First-principles data

KZnAs in No. 62 was studied in DFT-r2SCAN, where its least direct gap in r2SCAN, from whose bands the model starts equals 1.01 eV. Zn₂(NH₂)F₃ in No. 7 was studied in r²SCAN+rVV10, where its shear modulus equals 8.2 GPa and its Young's modulus equals 22.1 GPa. AuCu3-type YPt₃ was studied in BEEF-vdW, where its net magnetic moment equals 0.00 μB/atom. Experiment gives Ba2PdO3 (Immm) a volume of 17.39 Å³/atom (diffraction). Within DFT-r2SCAN, Ba2PdO3 in Immm is found to have a volume of 17.5 Å³/atom. B₃AsSe₆ in No. 205 (gap: HSE06, wavelength: 405, thickness: 500) was studied in r²SCAN with independent particles and HSE06's gap, where absorption reaches 1 per μm, where its photon energy at which absorption reaches 1 per μm equals 3.40 eV. Within PBE against the same mixture, cadmium carbodiimide in No. 166 (compare: mixture) is found to have an energy in PBE above the mixture of its competing phases of 119 meV per atom. ZnScON in P3m1 (temperature: 300) was studied in DFT-r2SCAN, where its lattice thermal conductivity in its best direction at 300 K by the Boltzmann equation in r2SCAN equals 16.50 W/(m K), its mean lattice thermal conductivity with one isotope of each element at 300 K by the Boltzmann equation in r2SCAN equals 15.99 W/(m K), its share of the heat-carrying phonons' scattering that is by four-phonon collisions at 300 K by the Boltzmann equation in r2SCAN equals 5 % and its free path beyond which half of the heat is carried at 300 K by the Boltzmann equation in r2SCAN equals 62.9 nm. Within DFT-HSE06, AuCN in R3m is found to have a calculated least direct gap of 4.34 eV and a calculated band gap with spin-orbit coupling of 3.80 eV. Measurements on Sb2TeSe2 (R3m) find a volume of 28.79 Å³/atom (diffraction). Within rev-vdW-DF2, Sb₂TeSe₂ in No. 6 is found to have a volume of 30.2 Å³/atom. Experimentally, TlBr (Pm-3m) has a density of 7.4529 g/cm³ (cubic, single crystal, 298 K) and a cohesive energy of 2.4 eV per atom. B2 thallium monobromide was studied in r²SCAN+rVV10, where its density equals 7.68 g/cm³, its energy above competing phases equals -204 meV/atom and its cohesive energy equals 2.87 eV/atom. Within r²SCAN+rVV10, NaTaTe2 in P63/mmc is found to have a net magnetic moment of 0.00 μB/atom. Within DFT-PBEsol, LiSr₂Mg₇P₂ in No. 129 is found to have a calculated band gap of 0.00 eV.